{"compound": "zinc-blende Si0.5Ge0.5", "space_group": "F-43m, no. 216", "system": "germanium-site arsenic (As_Ge), x_As = 6.25%", "method": "DFT-PBE", "a [Å]": 5.615, "average nearest-neighbor distance at the 4-coordinate dopant site [Å]": 2.465, "per-atom volume change ΔV/V_0 [%]": 0.115}
{"compound": "ordered In0.25Ga0.75N", "space_group": "P3m1, no. 156", "system": "nitrogen-site carbon (C_N) (site 3 of 4), x_C = 6.25%", "method": "DFT-PBEsol", "a [Å]": 3.264, "c-axis length [Å]": 10.78, "average nearest-neighbor distance at the 4-coordinate dopant site [Å]": 1.977, "per-atom volume change ΔV/V_0 [%]": 0.633}
{"compound": "Si2GeSn", "space_group": "P-4m2", "system": "under +2.4% of biaxial strain in the (001) plane", "method": "DFT (LDA)", "a [Å]": 4.144, "c-axis length [Å]": 5.626}
{"compound": "tetragonal BaZn2As2", "method": "DFT-r2SCAN", "a [Å]": 4.114, "c-axis length [Å]": 13.64, "measured": "a = 4.12, c = 13.578 Å (powder, XRD)"}
{"compound": "InAl2P3", "space_group": "Imm2, no. 44", "method": "DFT-PBEsol", "a [Å]": 3.959, "unit-cell parameter b [Å]": 11.87, "c-axis length [Å]": 5.602}
{"compound": "ordered SrPd2AsSb0.5P0.5", "space_group": "P4mm, no. 99", "method": "DFT-PBE", "a [Å]": 4.427, "c-axis length [Å]": 10.57}
{"compound": "InAlTe3", "space_group": "Cm", "method": "PBE+D3(BJ)", "a [Å]": 7.161, "unit-cell parameter b [Å]": 4.109, "c-axis length [Å]": 9.866, "mass density [g/cm3]": 6.002, "⟨d_NN⟩ [Å]": 2.772, "angle β between the conventional lattice vectors a and c [°]": 90.14}
{"compound": "ordered AlP0.75As0.25", "space_group": "Pm, no. 6", "system": "aluminum-site zinc (Zn_Al) (site 4 of 4), x_Zn = 12.5%", "method": "DFT-r2SCAN", "a [Å]": 6.413, "unit-cell parameter b [Å]": 3.868, "c-axis length [Å]": 6.769, "average nearest-neighbor distance at the 4-coordinate dopant site [Å]": 2.389, "per-atom volume change ΔV/V_0 [%]": -0.323}
{"compound": "β-GaSe", "space_group": "P63/mmc", "system": "Sb substituting for Se, 1 in 16", "method": "PBE+D3(BJ)", "a [Å]": 3.798, "average nearest-neighbor distance at the 3-coordinate dopant site [Å]": 2.612, "per-atom volume change ΔV/V_0 [%]": 0.612}
{"compound": "Ga2SeS", "space_group": "P3m1", "method": "PBE+D3(BJ)", "a [Å]": 3.694, "c-axis length [Å]": 15.62}
{"compound": "Nb2CAs MAX phase", "system": "carbon-site nitrogen (N_C), 1-in-8 replacement", "method": "DFT-PBEsol", "a [Å]": 3.295, "c-axis length [Å]": 11.91, "average nearest-neighbor distance at the 6-coordinate dopant site [Å]": 2.203, "per-atom volume change ΔV/V_0 [%]": -0.227}
{"compound": "Hf3Zr4C2N5", "space_group": "I4mm, no. 107", "system": "nitrogen-site oxygen (O_N) (next to 1 Hf and 5 Zr), x_O = 10%", "method": "DFT-PBEsol", "a [Å]": 3.223, "c-axis length [Å]": 31.99, "average nearest-neighbor distance at the 6-coordinate dopant site [Å]": 2.304, "per-atom volume change ΔV/V_0 [%]": -0.019}
{"compound": "MgInAl2Si2", "space_group": "Pmn2_1, no. 31", "method": "DFT (LDA)", "a [Å]": 4.001, "unit-cell parameter b [Å]": 7.287, "c-axis length [Å]": 7.519, "mass density [g/cm3]": 3.776, "⟨d_NN⟩ [Å]": 2.639, "closest atom–atom distance [Å]": 2.524}
{"compound": "MoCrC2", "space_group": "P-3m1", "method": "DFT-PBEsol", "a [Å]": 2.805, "c-axis length [Å]": 5.431, "mass density [g/cm3]": 7.719, "⟨d_NN⟩ [Å]": 2.083, "closest atom–atom distance [Å]": 2.052}
{"compound": "PtNiAl4", "space_group": "I422", "system": "Ag substituting for Ni, 25% Ag", "method": "DFT-PBE", "a [Å]": 6.066, "c-axis length [Å]": 5.128, "average nearest-neighbor distance at the 10-coordinate dopant site [Å]": 2.726, "per-atom volume change ΔV/V_0 [%]": 2.926}
{"compound": "B5N2P3", "space_group": "Imm2, no. 44", "method": "DFT-PBE", "a [Å]": 2.972, "unit-cell parameter b [Å]": 14.80, "c-axis length [Å]": 4.218, "mass density [g/cm3]": 3.134, "⟨d_NN⟩ [Å]": 1.720, "closest atom–atom distance [Å]": 1.590}
{"compound": "Ta3Mo2C5", "space_group": "C2/m, no. 12", "method": "DFT-PBEsol", "a [Å]": 10.35, "unit-cell parameter b [Å]": 3.111, "c-axis length [Å]": 7.675}
{"compound": "lithium hydride", "space_group": "Fm-3m, no. 225", "system": "lithium-site magnesium (Mg_Li), 1-in-27 replacement", "method": "DFT-PBEsol", "a [Å]": 4.006, "average nearest-neighbor distance at the 6-coordinate dopant site [Å]": 1.970, "per-atom volume change ΔV/V_0 [%]": 1.643}
{"compound": "YSc4N5", "space_group": "C2/m, no. 12", "method": "DFT-PBEsol", "a [Å]": 10.68, "unit-cell parameter b [Å]": 3.220, "c-axis length [Å]": 7.900, "mass density [g/cm3]": 4.757, "⟨d_NN⟩ [Å]": 2.221, "angle β between the conventional lattice vectors a and c [°]": 119.5}
{"compound": "HfZrGe2O8", "space_group": "I-4", "method": "DFT-PBE", "a [Å]": 4.901, "c-axis length [Å]": 10.64, "mass density [g/cm3]": 7.054, "⟨d_NN⟩ [Å]": 1.853, "mean interatomic distance between germanium and its 4 nearest neighbouring atoms [Å]": 1.795}
{"compound": "ordered Mg0.25Zn0.75O", "space_group": "P3m1, no. 156", "system": "oxygen-site chlorine (Cl_O) (site 4 of 4), 1-in-16 replacement", "method": "DFT-PBEsol", "a [Å]": 3.287, "c-axis length [Å]": 10.59, "average nearest-neighbor distance at the 4-coordinate dopant site [Å]": 2.364, "per-atom volume change ΔV/V_0 [%]": 4.429}
{"compound": "Li5TlIn", "space_group": "R3m, no. 160", "method": "DFT (LDA)", "a [Å]": 4.558, "c-axis length [Å]": 19.74, "mass density [g/cm3]": 4.965, "⟨d_NN⟩ [Å]": 2.741, "closest atom–atom distance [Å]": 2.720}
{"compound": "ordered Ga0.25Al0.75N", "space_group": "Cm, no. 8", "system": "gallium-site silicon (Si_Ga) (site 1 of 2), 1-in-4 replacement", "method": "DFT-r2SCAN", "a [Å]": 10.09, "unit-cell parameter b [Å]": 6.240, "c-axis length [Å]": 7.401, "average nearest-neighbor distance at the 4-coordinate dopant site [Å]": 1.781, "per-atom volume change ΔV/V_0 [%]": -0.224}
{"compound": "ordered Sn0.125Si0.375Ge0.5", "space_group": "I2_12_12_1, no. 24", "method": "DFT-PBEsol", "a [Å]": 5.673, "unit-cell parameter b [Å]": 5.683, "c-axis length [Å]": 22.67}
{"compound": "ordered MgS0.5Te0.5", "space_group": "Cm, no. 8", "system": "tellurium-site bismuth (Bi_Te) (site 1 of 2), x_Bi = 12.5%", "method": "DFT-PBE", "a [Å]": 15.87, "unit-cell parameter b [Å]": 4.269, "c-axis length [Å]": 7.561, "average nearest-neighbor distance at the 4-coordinate dopant site [Å]": 2.829, "per-atom volume change ΔV/V_0 [%]": 0.483}
{"compound": "molybdenum diboride", "space_group": "P6_3/mmc, no. 194", "method": "DFT-r2SCAN", "a [Å]": 3.013, "c-axis length [Å]": 13.93}
{"compound": "TiNiGe2", "space_group": "Pmn2_1, no. 31", "method": "DFT-PBEsol", "a [Å]": 3.872, "unit-cell parameter b [Å]": 5.763, "c-axis length [Å]": 5.131, "mass density [g/cm3]": 7.303, "⟨d_NN⟩ [Å]": 2.443, "closest atom–atom distance [Å]": 2.402}
{"compound": "pyrargyrite silver thioantimonite", "method": "DFT-PBEsol", "a [Å]": 10.63, "c-axis length [Å]": 9.117, "measured": "a = 11.047, c = 8.719 Å (pyrargyrite)"}
{"compound": "2H-SnS2", "space_group": "P-3m1", "system": "Ga substituting for Sn, 1 in 9", "method": "PBE+D3(BJ)", "a [Å]": 3.664, "c-axis length [Å]": 5.571, "average nearest-neighbor distance at the 6-coordinate dopant site [Å]": 2.504, "per-atom volume change ΔV/V_0 [%]": -3.736}
{"compound": "Ba3Sr3GaBiO2", "space_group": "P-4m2, no. 115", "method": "DFT-PBE", "a [Å]": 5.324, "c-axis length [Å]": 10.64}
{"compound": "Ga2PAs", "space_group": "Cm", "system": "S substituting for P (site 2 of 2), 12.5% S", "method": "DFT-r2SCAN", "a [Å]": 13.06, "unit-cell parameter b [Å]": 3.947, "c-axis length [Å]": 6.826, "average nearest-neighbor distance at the 4-coordinate dopant site [Å]": 2.462, "per-atom volume change ΔV/V_0 [%]": 0.972}
{"compound": "ordered Sb2Se0.5Te2.5", "space_group": "P2/m, no. 10", "system": "antimony-site silicon (Si_Sb) (next to 2 Se and 4 Te), x_Si = 25%", "method": "rev-vdW-DF2", "a [Å]": 7.188, "unit-cell parameter b [Å]": 4.148, "c-axis length [Å]": 10.36, "average nearest-neighbor distance at the 6-coordinate dopant site [Å]": 2.875, "per-atom volume change ΔV/V_0 [%]": -5.744}